DFT results

Cs2K2MgIn2As4 (Pccm)
functional: r2SCAN+rVV10
atomic volume: 33 Å³ per atom

LaRu2SiC (Cmcm)
functional: r2SCAN meta-GGA
atomic volume: 16 Å³ per atom

CaSi4O9 (P21/c)
functional: r2SCAN meta-GGA
atomic volume: 14 Å³ per atom

trigonal iridium ditelluride
functional: r2SCAN meta-GGA
atomic volume: 25 Å³ per atom
experiment: IrTe2 (C2): volume = 23.77 Å³/atom (100 K, diffraction)